InGa4As5 in R3m, (11-20) surface, 4.1 Å film / PBE / calculated smallest direct gap: 1.714 eV; vs experiment: Ga0.8In0.2As (alloy, F-43m): band gap 1.13 eV (film, 300 K, direct, epitaxial single crystal on (100) GaAs, n = 1e17 to 1e18 cm-3, electroreflectance)
ordered In0.5Al0.5As in R3m, no. 160, indium-site germanium, -1.2% biaxial strain in the (0001) plane (cubic {111}), 1 in 7 substituted / PET-OMAD-S (machine-learned potential) / substitution energy: 0.44 eV
ilmenite cobalt titanate / PBE0 / largest spin moment on one atom: 2.600 μB; vs experiment: ordered moment 3.08 μB (ilmenite, for Co, 1.5 K, neutron powder diffraction)
Sb2Te3 in R-3m, sheet, 3 layers / HSE06 / ionization energy: 4.72 eV
LiAgAu2I8 in P-1, no. 2, neutral iodine vacancy (next to 1 Au and 2 Li), 24-atom host supercell / PBE+D3(BJ) / mean outward shift of the defect site's first shell of neighbours: 0.239 Å / largest shift of a host atom: 0.444 Å
lonsdaleite (carbon) in P63/mmc, no. 194, (10-11)-oriented surface, 8.7 Å slab, dangling bonds saturated with H / PBE+D3 / calculated smallest direct gap: 2.438 eV; vs experiment: bulk C (diamond, Fd-3m): smallest direct gap 7.3 eV (Γ25'v to Γ15c)
(111) Cu3Au-type VIr3 surface, 4.4-Å-thick slab / PBEsol / surface energy: 2.77 J/m2
(10-10) ordered Cs0.75Rb0.25Br0.5I0.5 surface in R-3m, no. 166, 6.0-Å-thick slab / PBEsol / ionization energy: 4.84 eV
SnGe2 in P3m1, In substituting for Ge (next to 4 Ge), 1 in 16 / LDA / density of states within about 0.4 eV of the Fermi level: 0.138 states/eV per atom
SnSTe, two-dimensional (2D) nanosheet / PBE+D3(BJ) / density of states within about 0.4 eV of the Fermi level: 0.400 states/eV per atom
Mg2CdHgTe4 in Pm, neutral Mg vacancy (site 1 of 2), 32-atom cell, from the pure elements / PBEsol (remark: doubtful) / formation energy: 3.49 eV
TiSnSe4 in P-3m1, no. 164, titanium-site niobium, +1% biaxial strain in the (0001) plane, 1/4 doping / PBE+D3(BJ) / density of states within about 0.4 eV of the Fermi level: 0.327 states/eV per atom
Ti2TaMoC4 in Cm, no. 8 / PBEsol / volume: 10.2 Å³/atom
Ga3SbAs2 in P3m1, no. 156, gallium-site lead (next to 3 As and 1 Sb), 3.7% Pb-doped / PBE / lattice constant a: 4.216 Å / lattice constant c: 10.29 Å / mean distance from the doped site to its 4 nearest neighbours: 2.804 Å / change in volume per atom: 1.622 %
rocksalt gallium nitride in Fm-3m, no. 225 / LDA (remark: doubtful) / mean electronic relative permittivity: 8.374 / long-wavelength refractive index (mean over directions): 2.894; vs experiment: GaN (hexagonal, P63mc): electronic permittivity 5.35 (298 K), refractive index 2.4
nickel gallium sulfide, neutral nickel vacancy in a sheet, 28-atom host supercell / LDA+U / work function: 5.52 eV
beta-brass (CuZn), (110)-oriented surface, 10.5-Å-thick slab / MACE-MPA-0 (machine-learned potential) / surface energy: 1.04 J/m2
Ge6Si in C2/m, no. 12, neutral silicon vacancy, Si-rich limit, 56-atom supercell / LDA (remark: doubtful: it includes the strain energy of another functional's geometry) / formation energy: 2.62 eV
Pt3TeSSe4 in Cm, neutral Te-on-Se antisite (site 4 of 4), 27-atom cell, from the pure elements / PET-OMat-S (machine-learned potential) (remark: doubtful: it includes the strain energy of another functional's geometry) / formation energy: 0.36 eV
diaspore (HAlO2) in Pnma, no. 62, (110)-oriented surface, 6.9-Å-thick slab / PBE+D4 / electron affinity: 2.76 eV
Mg4H7F in Amm2, no. 38, magnesium-site silver (site 1 of 3), on 1 of 8 sublattice sites / AM05 / calculated widest gap near the Fermi level: 2.387 eV / calculated gap between filled and empty levels: 0.116 eV
ordered InGa0.5Al0.5O3 in P-6m2, no. 187 / PBE / calculated widest gap near the Fermi level: 1.828 eV / calculated gap between filled and empty levels: 1.828 eV
(11-20) YLuSe2F2 surface in R-3m, no. 166, 6.1-Å-thick slab / PET-MAD-S 1.6 (machine-learned potential) / surface energy: 0.92 J/m2
TaNbN in P31m, no. 157, neutral tantalum vacancy, 27-atom cell, chemical potentials of the pure elements / PBEsol / formation energy: 3.08 eV
MgTe, (110) film, about 12 Å thick, with Se for the outermost Te / r²SCAN / electron affinity: 3.60 eV
gamma-brass Ir2Zn11, iridium-site iron, on 1 of 4 sublattice sites / LAK / density of states within about 0.4 eV of the Fermi level: 0.242 states/eV per atom / spin polarisation near the Fermi level: -17.76 % / net spin moment of the cell: 2.361 μB / largest spin moment on one atom: 2.606 μB
(100) NaAlGe surface in P4/nmm, no. 129, 8.3-Å-thick slab / PBEsol / work function: 3.26 eV
cesium germanium chloride in R3m, no. 160 / PBEsol / mean electronic relative permittivity: 4.849 / long-wavelength refractive index (mean over directions): 2.202
(101) Sc2BiO4Br surface in P4/mmm, no. 123, 10.8-Å-thick slab / HSEsol / ionization energy: 6.30 eV
(010) orthorhombic platinum silicide surface in Pnma, no. 62, 3.6-Å-thick slab / PBE / work function: 5.01 eV; vs experiment: PtSi (Pnma): work function 5.4 eV (300 K)
4H-silicon carbide, neutral carbon vacancy (site 1 of 2), 32-atom host supercell / GFN1-xTB (tight binding) / calculated widest gap near the Fermi level: 0.834 eV / calculated gap between filled and empty levels: 0.000 eV; vs experiment: undoped SiC (4H, P63mc): band gap 3.26 eV (300 K)
molybdenum mononitride in P63/mmc, no. 194, neutral oxygen in an interstitial position, N-rich limit, 32-atom supercell / RPBE (remark: doubtful: it includes the strain energy of another functional's geometry) / formation energy: 3.12 eV